Computed values

Compound; Symmetry; System; experiment; Theory; Remark; Volume [Å³/atom]
Sc6Cu4AlIn; Cmmm, orthorhombic; -; -; r²SCAN; -; 18.4
MoW6; C2/m, monoclinic; at a pressure of 3 GPa; -; EAM (force field); -; 15.7
LaSO; Cmce; -; volume 19.43 Å³/atom (diffraction); PBEsol; -; 18.8
CdPbAs2; I-42d, tetragonal; -; -; PET-MAD-S 1.6 (machine-learned potential); -; 29.9
Zr5TaGe4; P4/m, tetragonal; -; -; r²SCAN; -; 18.9
chalcopyrite CuInTe2; -; -; volume 29.33 Å³/atom (diffraction); PBEsol; -; 29.6
Rh6CoPt; Cmmm, orthorhombic; -; -; HSE06; doubtful; 13.7
α-cristobalite SiO2; P41212, tetragonal; -; volume 14.27 Å³/atom (296 K, diffraction); LDA; -; 11.9